Calculated properties

[WC] PdNiSi2 (Pmn2_1, #31), (010) facet, 16.1 Å thin film: computed E_gap = 0.00 eV
[DFT-LDA] CsCrCl3 (C2/m, #12), (100) facet, 12.4 Å thin film (remark: not the ground state): computed E_gap = 0.18 eV
[DFT-LDA] Co10AgPd3 (Pm, #6): computed E_gap = 0.00 eV
[r2SCAN meta-GGA] LaCoSi (P4/nmm, #129), (100) facet, 10.0 Å thin film: computed E_gap = 0.00 eV
[HSE06@PBE] ZrO2, thin (100)-oriented layer, thickness: approx. 8 Å: computed E_gap = 5.50 eV
[HSE06 hybrid DFT] ordered Ta0.5Nb0.5Te4 (P422, #89): computed E_gap = 0.00 eV
[HSE06@PBE] trigonal K2GeF6, (10-10) facet, 4.9 Å thin film: computed E_gap = 8.06 eV
[DFT-LDA] B20 NiSi, (001) facet, 9.0 Å thin film: computed E_gap = 0.00 eV; vs measured: bulk NiSi (Pnma): band gap = 0 eV (a metal, no gap)